C6H13ClN2 (Cmc21): theory against experiment

Volume
- calculated, MACE-MPA-0+D3(BJ) (machine-learned potential): 9.317 Å³/atom
- calculated, r2SCAN+D3(BJ): 8.04 Å³/atom
- calculated, r2SCAN+D4: 7.989 Å³/atom
- calculated, LDA: 7.316 Å³/atom
- calculated, HSE06+D3(BJ): 8.179 Å³/atom
- calculated, rVV10: 8.052 Å³/atom
- calculated, r2SCAN+rVV10: 7.95 Å³/atom
- calculated, rev-vdW-DF2: 8.055 Å³/atom
- lab: 8.37 Å³/atom (120 K, diffraction)